* Dy6MgSc2HfS14 in P2/m: r²SCAN+rVV10 density 5.69 g/cm³, energy above competing phases 20 meV/atom, states at Fermi level 0.08 per eV per atom
* ordered MgTe0.5S0.5 in Pna21: r²SCAN, of the electrons alone, at long wavelengths birefringence 0.036, refractive index 2.125
* Cs4RbInPb8 in R-3m: HSE06 calculated least direct gap 0.69 eV, calculated band gap with spin-orbit coupling 0.75 eV
* YTiRuO6 in P2/c: HSE06 calculated band gap 2.66 eV
* ordered In0.25Ga0.75As in I-42m, temperature: 300: Boltzmann equation in PET-MAD, on a structure that the potential relaxed and DFT didn't mean lattice thermal conductivity at 300 K by the Boltzmann equation in a learned potential 19.15 W/(m K), lattice thermal conductivity in its best direction at 300 K by the Boltzmann equation in a learned potential 19.77 W/(m K), lattice thermal conductivity in its worst direction at 300 K by the Boltzmann equation in a learned potential 17.91 W/(m K), ratio of the best direction's lattice thermal conductivity to the worst's at 300 K by the Boltzmann equation in a learned potential 1.10, mean lattice thermal conductivity with one isotope of each element at 300 K by the Boltzmann equation in a learned potential 19.32 W/(m K), mean width of the phonons, as a share of their frequency, at 300 K by the Boltzmann equation in a learned potential 0.65 %
* LiMn2Te3 in P6322: r2SCAN net magnetic moment 1.50 μB/atom
* cubic spinel Zn2GeO4, temperature: 300: Boltzmann equation in r²SCAN mean lattice thermal conductivity at 300 K by the Boltzmann equation in r2SCAN 11.00 W/(m K), lattice thermal conductivity in r2SCAN at 300 K in the worst direction 11.0 W/(m K), ratio of the best direction's lattice thermal conductivity to the worst's at 300 K by the Boltzmann equation in r2SCAN 1.00, mean width of the phonons, as a share of their frequency, at 300 K by the Boltzmann equation in r2SCAN 2.53 %, share of the lattice thermal conductivity that is tunnelling between modes at 300 K by the Boltzmann equation in r2SCAN 4.97 %
* Nb2CuAl5 in P4/mmm: r2SCAN net magnetic moment 0.00 μB/atom
* Ag3TaTe4 in P-43m: HSE06 calculated band gap 1.90 eV
* In2SnTe2Se2 in P-3m1: r²SCAN+rVV10 formation energy -0.45 eV/atom
* monoclinic LiVO3 in C2/c: derived from a symmetry test for piezoelectricity sensing figure of a clamped film 0.0 GV/m
* BaSrFeWO6 in C2: r²SCAN+U bulk modulus 140 GPa
* La2Zr2O5S2 in I4/mmm, temperature: 300: Boltzmann equation in r²SCAN mean lattice thermal conductivity at 300 K by the Boltzmann equation in r2SCAN 7.67 W/(m K), lattice thermal conductivity in r2SCAN at 300 K in the worst direction 4.10 W/(m K), ratio of the best direction's lattice thermal conductivity to the worst's at 300 K by the Boltzmann equation in r2SCAN 2.30, mean width of the phonons, as a share of their frequency, at 300 K by the Boltzmann equation in r2SCAN 2.20 %, share of the lattice thermal conductivity that is tunnelling between modes at 300 K by the Boltzmann equation in r2SCAN 3.00 %
* PdPb2Bi2 in P4/nmm: optB86b-vdW volume 27.1 Å³/atom
* Mg6NbO8 in Cmmm: an independent-particle absorption spectrum (r²SCAN, shifted to G0W0's gap) calculated height of the onset of absorption above the band gap 2.19 eV, birefringence at 589 nm 0.272, refractive index at 589 nm 1.87
* Nb8Mo6O7 in P4/mmm: HSE06 calculated band gap 0.00 eV
* LiSr2AlSi2 in Ibam: PBEsol net magnetic moment 0.00 μB/atom
* Ti2B2C in R-3m: r2SCAN density 4.68 g/cm³, cohesive energy 6.93 eV/atom, states at Fermi level 0.105 per eV per atom
* ordered Hg0.75Cd1.25AsBr in P2/m: r²SCAN+rVV10, averaged at 300 K mean hole mass 0.44 mₑ
* HoMg2S3 in P-3m1: r²SCAN+rVV10 contrast of the reflectance between polarisations at 1550 nm 80 points
* Ag3AuIn2Ga2Te8 in P2: strained cells' levels (r²SCAN, without spin-orbit coupling) holes' deformation potential 2.7 eV
* Ni3S2 in R32, spin-unpolarized: r2SCAN volume 13.1 Å³/atom; vs experimental value: Ni3S2 (R32): volume = 13.60 Å³/atom (diffraction)
* Nb2B2C in R-3m, spin-orbit: if heavy: linear response in r²SCAN electron-phonon coupling λ 0.79
* YPtSb in F-43m: HSEsol calculated band gap 0.89 eV; vs experimental value: band gap = 0.16 eV (high-temperature resistivity)
* Pd2In2Ga in P-3m1: r2SCAN width of the hyperbolic range of photon energy 0.00 eV, chroma C* 1, lightness L* 80, redness a* 0.00, yellowness b* 1, least plasma energy over polarisations 4.53 eV
* CsHf3Bi4Sb in P6/mmm: r2SCAN shear modulus 15 GPa, Young's modulus 39 GPa
* Na6Lu8O12(O2)3 in P21/c: r2SCAN net magnetic moment 0.00 μB/atom
* ordered Hf0.875Zr0.125O2 in P1: r²SCAN+rVV10 density 9.98 g/cm³, energy above competing phases 14 meV/atom, cohesive energy 7.94 eV/atom
* Fe2Rh in I4/mmm: r2SCAN largest atomic moment 3.14 μB, magnetisation 2.12 T, size of the spin polarisation at Fermi level 55 %, lead of parallel spins over the best other order 158 meV per magnetic atom
* KTlCdSe3 in Cc: HSE06 calculated band gap 1.61 eV
* Zr3Pt4Sb4 in I-42m: r2SCAN calculated least direct gap 1.61 eV
* spinel LiTi2O4 in Fd-3m, (311) surface: r2SCAN surface energy 1.27 J/m2